{"compound": "AsBrZn2", "space_group": "No. 160", "system": "uniaxial [11-20] strain of +2.25%, laterally clamped", "method": "PET-OMAD-S (machine-learned potential)", "ΔE vs. the undeformed cell [meV atom⁻¹]": 3.454, "uniaxial stress (+ tensile, − compressive) [GPa]": 1.879}
{"compound": "AsZr3", "space_group": "No. 194", "method": "PBEsol", "formation energy from the elements [eV atom⁻¹]": -0.5}
{"compound": "B4 OZn", "system": "+1% strain applied along the [11-20] axis", "method": "PET-MAD-S 1.6 (machine-learned potential)", "remark": "without LO-TO splitting", "highest phonon wavenumber at q = 0 (without LO–TO splitting) [cm-1]": 542, "experimental value": "OZn (P63mc): highest zone-centre phonon 552 cm⁻¹ (the silent B1 mode, at 10 K, by inelastic neutron scattering, on a single crystal)"}
{"compound": "Cl2CsI", "space_group": "No. 166", "method": "GW (G₀W₀@LDA)", "calculated direct gap E_g,dir [eV]": 4.428}
{"compound": "InO4SrV", "space_group": "No. 62", "method": "PBE+U", "magnetization M [μB/atom]": 0.3}
{"compound": "Au", "space_group": "Fm-3m", "method": "PBEsol", "mean density of states in a window of roughly ±0.2 eV centred on E_F [states/eV per atom]": 0.285, "average band velocity magnitude at E_F [10⁵ m/s]": 13.35, "Voigt–Reuss–Hill shear modulus [GPa]": 23.39, "VRH-averaged elastic modulus E [GPa]": 67.18, "single-crystal elastic constant C11 [GPa]": 192.0, "single-crystal elastic constant C12 [GPa]": 165.9, "experimental value": "shear modulus 27 GPa (fcc), Young's modulus 78 GPa (fcc), C11 186 GPa (single crystal, 298 K, adiabatic), C12 164.5 GPa (single crystal)"}
{"compound": "LaO12Pb3Ta3", "space_group": "No. 160", "system": "+1% strain applied along the [0001] axis", "method": "PBEsol", "harmonic average of the effective mass of holes over crystal directions [m_e]": 0.849, "ΔE vs. the undeformed cell [meV atom⁻¹]": 0.616, "uniaxial stress (+ tensile, − compressive) [GPa]": 1.607}
{"compound": "O9Pb3Ti2Zr", "space_group": "No. 99", "system": "+2% strain applied along the [110] axis", "method": "PBE", "lattice parameter a [Å]": 3.971, "unit-cell parameter c [Å]": 13.52, "density ρ [g/cm³]": 7.423, "average nearest-neighbor distance [Å]": 2.043, "minimum first-shell distance around O [Å]": 1.745, "first-shell O bond distance (max.) [Å]": 2.078}
{"compound": "ZrWAlC", "space_group": "P-3m1", "system": "P3m1 order with 17% unlike pairs", "method": "SevenNet-l3i5 (machine-learned potential)", "bulk modulus B_0 [GPa]": 105}
{"compound": "Ba2FeO6Ti", "space_group": "No. 123", "method": "WC", "mean density of states in a window of roughly ±0.2 eV centred on E_F [states/eV per atom]": 0.156, "spin polarization near the Fermi level [%]": -33.27, "maximum atom-resolved spin moment [μ_B]": 2.802}
{"compound": "Ge2O6Ti", "space_group": "No. 5", "system": "under biaxial strain of -1% in the (010) plane", "method": "SevenNet-l3i5 (machine-learned potential)", "ΔE vs. the undeformed cell [meV atom⁻¹]": 0.589, "mean in-plane normal stress in the tension-positive convention [GPa]": -0.572}
{"compound": "GeSn5", "space_group": "No. 8", "system": "under biaxial strain of +2.4% in the (010) plane", "method": "TPSS", "mean density of states in a window of roughly ±0.4 eV centred on E_F [states/eV per atom]": 0.117}
{"compound": "CaClF", "space_group": "No. 129", "system": "under biaxial strain of +0.75% in the (001) plane", "method": "MACE-MPA-0 (machine-learned potential)", "ΔE vs. the undeformed cell [meV atom⁻¹]": 0.499, "mean in-plane normal stress in the tension-positive convention [GPa]": 0.599}
{"compound": "InGa3Se4", "space_group": "P3m1", "system": "-1.5% biaxial strain in the (0001) plane", "method": "PBE+D3(BJ)", "CBM effective mass [m_e]": 0.11}
{"compound": "Si2Sn", "space_group": "No. 225", "method": "SCAN", "remark": "doubtful: it includes the strain energy of another functional's geometry", "relative energy E_rel (reference: Imm2 structure) [meV atom⁻¹]": 757.1}
{"compound": "Cl10CoCs6Zn", "space_group": "No. 121", "method": "PBE", "calculated band gap E_g [eV]": 1.2}
{"compound": "N2NbTa", "space_group": "No. 150", "system": "-0.75% strain applied along the [1-100] axis", "method": "PBEsol", "mean density of states in a window of roughly ±0.4 eV centred on E_F [states/eV per atom]": 0.121, "ΔE vs. the undeformed cell [meV atom⁻¹]": 0.905, "uniaxial stress (+ tensile, − compressive) [GPa]": -3.277}
{"compound": "CoGe2RuV2", "space_group": "No. 31", "method": "PBEsol", "density ρ [g/cm³]": 8.467, "average nearest-neighbor distance [Å]": 2.423, "lattice parameter a [Å]": 3.780, "lattice parameter b [Å]": 5.976, "unit-cell parameter c [Å]": 7.069, "⟨d_NN⟩ (Ru site, 12-fold coordination) [Å]": 2.650}
{"compound": "Al4CoRh2Ru", "space_group": "No. 99", "system": "under biaxial strain of -2.25% in the (001) plane", "method": "r2SCAN", "average volume per atom [Å³/atom]": 12}
{"compound": "Li2NbO6Sb", "space_group": "No. 146", "method": "r2SCAN", "average volume per atom [Å³/atom]": 10}
{"compound": "AlGaO3", "space_group": "No. 161", "system": "under biaxial strain of +2.4% in the (0001) plane", "method": "PBEsol", "ΔE vs. the undeformed cell [meV atom⁻¹]": 15.73, "mean in-plane normal stress in the tension-positive convention [GPa]": 11.49}
{"compound": "TiNbN2", "space_group": "C2/m", "method": "PET-OMAD-S (machine-learned potential)", "average volume per atom [Å³/atom]": 10}
{"compound": "Pb3Ti2SnO9", "space_group": "P4/mmm", "system": "at 3 GPa", "method": "HSE06", "calculated direct gap E_g,dir [eV]": 2.937}
{"compound": "HfO2", "space_group": "No. 137", "method": "PBE", "formation energy from the elements [eV atom⁻¹]": -3.4, "experimental value": "HfO2 (phase not stated): formation enthalpy -1145.5 kJ/mol"}
{"compound": "WVS4", "space_group": "P-6m2", "system": "on the lattice of WMoS4", "method": "rev-vdW-DF2", "average nearest-neighbor distance [Å]": 2.386, "⟨d_NN⟩ (V site, 6-fold coordination) [Å]": 2.356}
{"compound": "CuPt-ordered AsGa2P", "space_group": "No. 160", "method": "PBE", "formation energy from the elements [eV atom⁻¹]": -0.4}
{"compound": "AgInO", "space_group": "No. 93", "method": "MACE-MPA-0 (machine-learned potential)", "remark": "without LO-TO splitting", "highest phonon wavenumber at q = 0 (without LO–TO splitting) [cm-1]": 503}
{"compound": "NbO5W", "space_group": "No. 47", "method": "PBEsol", "remark": "doubtful", "formation energy from the elements [eV atom⁻¹]": -2.4}
{"compound": "CO2", "space_group": "No. 181", "method": "PBEsol", "density ρ [g/cm³]": 3.009, "average nearest-neighbor distance [Å]": 1.389, "lattice parameter a [Å]": 4.258, "unit-cell parameter c [Å]": 4.640, "⟨d_NN⟩ (C site, 4-fold coordination) [Å]": 1.389, "experimental value": "CO2 (solid, Pa-3): density 1.564 g/cm³ (194.25 K, solid at equilibrium with its vapour)"}
{"compound": "ClMnO3Sr2", "space_group": "No. 129", "system": "moments aligned ferromagnetically", "method": "LDA", "magnetization M [μB/atom]": 0.6}
{"compound": "NZr", "space_group": "No. 187", "method": "PBE", "formation energy from the elements [eV atom⁻¹]": -1.4, "experimental value": "NZr (B1, Fm-3m): formation enthalpy -365.5 kJ/mol"}
{"compound": "In2MnSnTe4", "space_group": "No. 121", "system": "under biaxial strain of +1.6% in the (001) plane", "method": "PBEsol", "average volume per atom [Å³/atom]": 30}